When ZrScAs<sub>2</sub> (I4<sub>1</sub>/amd, tetragonal) is calculated with DFT (r2SCAN), the surface energy γ of the lowest-energy face in its most stable termination is 0.73 J/m^2 and the work function Φ for the most stable facet and termination is 3.69 eV.
We ran r2SCANh on CaGeN<sub>2</sub> (P2<sub>1</sub>2<sub>1</sub>2<sub>1</sub>, orthorhombic) and found that its calculated E<sub>g</sub>^dir is 4.20 eV and its calculated density is 4.51 g/cc.
When Ti6Ni2N (C2/m) is calculated with DFT (r2SCAN) (remark: −4.47 eV and −3.53 eV on other faces), the DFT-r2SCAN adsorption energy of atomic nitrogen is -2.99 eV.
When NaAgAl2Se4 (I-4) is calculated with DD-r2SCANH with spin-orbit coupling, the energy by which the lowest direct gap exceeds the band gap with the DD-r2SCANH functional is 0.07 eV.
We ran DFT (r2SCAN) on the point defect H<sub>i</sub> in RhTi<sub>3</sub>N (Cmcm, orthorhombic) and found that its H binding energy (one added atom) is 0.49 eV, its ΔV<sub>rel</sub>(H_i) is 1.2 Å3 and its total magnetic moment of the cell with one extra H atom relative to the pristine cell is 0.00 Bohr magnetons.
When a neutral Te vacancy in Pb5Bi2Te8 (P-3m1) is calculated with r2SCAN+rVV10, the change in net spin moment caused by a single vacancy is 0.00 Bohr magnetons.
We ran r2SCAN+rVV10 on the point defect Mg<sub>i</sub> in ordered Hg<sub>0.2</sub>Cd<sub>0.8</sub>S (R3m, rhombohedral) (remark: with one Hg atom pushed out of its site) and found that its voltage for inserting one magnesium atom is 0.38 V and its ΔV<sub>rel</sub>(Mg_i) is 25.3 Å3.
When a Sn<sub>5</sub>O<sub>6</sub>(110) slab (P2<sub>1</sub>/c, monoclinic) is calculated with r2SCAN+rVV10, the surface formation energy is 0.70 J/m^2.
When NaCuHfSe3 (Pnma) is calculated with hybrid DFT (HSE06), the calculated band gap E<sub>g</sub> is 1.10 eV. Experimentally, NaCuHfSe3 (P21/m) has a band gap of 1.3 eV (powder, diffuse reflectance).
When Sn<sub>2</sub>Nb (P6<sub>2</sub>22, hexagonal) is calculated with DFT (r2SCAN), the formation energy per atom is -0.08 eV/atom.
We ran the study of a defect (r2SCAN, against HSE06's band edges) on the point defect Al<sub>i</sub> in SnBe<sub>2</sub>SiP<sub>4</sub> (I-4, tetragonal) and found that its energy of formation of the defect with the Fermi energy at the gap centre, in the growth limit that favours it is 4.46 eV and its midgap interstitial formation energy E<sub>form</sub> relative to the elemental phase is 3.45 eV.
We ran RPBE on rock-salt PbTe and found that its H adsorption energy (RPBE) is 1.45 eV.
When a neutral O vacancy in HfSn3O8 (P2) (O-rich) is calculated with DFT (r2SCAN), the energy of formation is 4.43 eV.
When ScYSe<sub>3</sub> (Cmcm, orthorhombic) is calculated with r2SCANh, the magnetization M is 0.00 μB per atom.
When OsNb15N16 (Fmm2) is calculated with DFT (r2SCAN), the calculated density is 8.77 g/cc, the formation energy with respect to competing phases is 142 meV/atom, the crystal binding energy relative to isolated atoms is 6.80 eV/atom and the N(E<sub>F</sub>) is 0.25 per eV per atom.
When La4Bi3Te (R-3m) is calculated with r2SCAN+rVV10, the magnetization M is 0.00 μB per atom.